Calculated properties

- magnesium hafnium zirconium nitride Mg2HfZrN4 (space group P2/m, monoclinic), -1% (001) biaxial strain: PBEsol (remark: doubtful) m_e* 0.33 mₑ
- Ga8Te5Se3 (space group Pm), Pm order with 36% unlike pairs: rev-vdW-DF2 (remark: doubtful: the gap is so narrow that the bands may be inverted) m_e* 0.13 mₑ
- 2H-ZnS: HSE06 m_e* 0.20 mₑ [observed: electron mass 0.28 m_e (experimental value quoted from Madelung's 1992 compilation)]
- Pb5Se4Te (space group I4/mmm, tetragonal): r²SCAN m_e* 0.16 mₑ
- Cd5ZnS3Se3 (space group P3m1), -2.25% biaxial strain in the (10-10) plane, other dimensions held: PBEsol m_e* 0.10 mₑ
- scandium gallium nitride Sc3Ga2N5 (space group I-4m2, tetragonal), -1.2% (001) biaxial strain: SCAN+rVV10 m_e* 0.86 mₑ
- magnesium beryllium zinc telluride MgBeZn2Te4 (space group P3m1, trigonal): HSE06 m_e* 0.16 mₑ
- CH4N2Se (space group Pnma, orthorhombic): r²SCAN+D3(BJ) m_e* 1.43 mₑ
- zinc-blende CdSe (space group F-43m), +1.6% biaxial strain in the (110) plane: HSE06 m_e* 0.11 mₑ [observed: CdSe (F-43m): electron mass 0.119 m_e (film, doped, 10.5 nm, 4.2 K, cyclotron resonance)]
- C6H4BCl3N2Se (space group C2/m), at 4.5 GPa: rVV10 m_e* 2.29 mₑ
- CsCl-type SrTe, at 3 GPa: r²SCAN m_e* 0.37 mₑ
- K2AgAuO2 (space group C2/m): EV93 (remark: doubtful) m_e* 0.86 mₑ
- Pb5MgSe3Te3 (space group P3m1): PBEsol m_e* 0.19 mₑ
- C10H10F6IN2P (space group C2/m, monoclinic): HSE06+D3 (remark: doubtful) m_e* 2.41 mₑ
- C8H7AsO2 (space group P21, monoclinic): r²SCAN m_e* 2.73 mₑ
- Hf2TiSiC4 (space group P3m1, trigonal), P3m1 ordering, 30% unlike pairs: PBEsol m_e* 0.62 mₑ